Computed values

A neutral O vacancy (next to 1 Ge and 2 Si) in GeSiO4 (space group P21/c) (36-atom cell) was studied in PBE, where its calculated widest gap near the Fermi level equals 2.531 eV and its calculated gap between filled and empty levels equals 2.531 eV.
A (0 1 0) slab of Ta<sub>3</sub>CN<sub>2</sub> (space group Amm2) (thickness t = 13.8 Å) was studied in LDA (remark: doubtful: it includes the strain energy of another functional's geometry), where its surface energy equals 3.67 J/m2.
When GeBi2Te4 (R-3m) is measured, the volume is 29.61 Å³/atom (diffraction). GeBi2Te4 (space group R3m) was studied in rev-vdW-DF2, where its volume equals 32.6 Å³/atom.
beta-germanium nitride was studied in PBE, where its calculated smallest direct gap equals 2.181 eV.